Simulation summary

r2SCAN predicts that GeS<sub>2</sub>Sc<sub>3</sub> [P-3m1, #164] has an E<sub>form</sub> of -1.72 eV atom⁻¹. r2SCAN+rVV10 gives Ag<sub>2</sub>Se<sub>2</sub>Te [C2/m, #12] a G of 10 GPa and an E of 29 GPa. Slack's formula on r2SCAN+U's elastic constants gives BaSrNiWO6 [F-43m] a Slack-model lattice thermal conductivity κ<sub>L</sub> at 300 K of 12.0 W/m·K. a photodiode's simulation (drift-diffusion, with HSE06's gap and AMSET on r2SCAN's bands) gives strontium zirconium trioxide (SrZrO<sub>3</sub>) [Pnma, #62] (remark: for evenly absorbed light, since the calculation absorbs none) a PD bandwidth of 0.55 GHz and a photocurrent density at saturation of 419.1 A/cm². r2SCAN+rVV10 predicts that AsO<sub>2</sub>Tl [Cc, #9] has a calculated band gap E<sub>g</sub> of 2.59 eV. r2SCAN predicts that the (111) facet of L12 AlPt<sub>3</sub> has a surface formation energy of 1.78 J/m2. r2SCAN+rVV10 predicts that the (001) facet of CsLiO<sub>2</sub>Zn [I-4m2, #119] (remark: may be polar) has a surface formation energy of 1.60 J/m2. r2SCAN predicts that the (001) facet of Mn<sub>2</sub>Se<sub>4</sub>Tl [P2/m, #10] has a work function Φ of 3.81 eV. r2SCANh gives Bi<sub>3</sub>InO<sub>6</sub> [Cmc2<sub>1</sub>, #36] a calculated band gap E<sub>g</sub> of 3.21 eV. DD-RSH-CAM with spin-orbit coupling gives wurtz-stannite Cu<sub>2</sub>MgS<sub>4</sub>Si a calculated band gap E<sub>g</sub> of 3.84 eV. Experimentally, Cu2MgS4Si (Pmn21) has a band gap of 3.2 eV (powder, UV/Vis/NIR diffuse reflectance). r2SCAN predicts that C<sub>3</sub>OTi<sub>4</sub> [R-3m, #166] has a calculated band gap E<sub>g</sub> of 0.00 eV. HSE06 gives gadolinium gallium borate (GdGa<sub>3</sub>(BO<sub>3</sub>)<sub>4</sub>) [R32, #155] a calculated smallest direct gap of 6.96 eV. r2SCAN+rVV10 predicts that BiCs<sub>2</sub>HgI<sub>6</sub> [P2<sub>1</sub>/c, #14] has a transport spin polarisation P<sub>t</sub> (negative for minority spin) of 0.00 %, an rms Fermi velocity of 6.06 10⁵ m/s, a smallest principal value of the plasma frequency tensor of 1.99 eV, a ρλ product of 59.8 10⁻¹⁶ Ω m², a resistivity × electron MFP, best axis of 53.5 10⁻¹⁶ Ω m² and a resistivity–mean free path product along the least favorable axis of 75.5 10⁻¹⁶ Ω m². r2SCAN gives the (10-1) facet of N<sub>6</sub>Ti<sub>5</sub>Zn [C2/m, #12] a work function Φ of 2.83 eV. r2SCAN gives the (210) facet of ordered CuBTe<sub>0.5</sub>S<sub>1.5</sub> [C2, #5] a surface formation energy of 0.34 J/m2. r2SCAN predicts that Ta<sub>5</sub>V [Cmmm, #65] has a net spin moment of 0.00 μB per atom.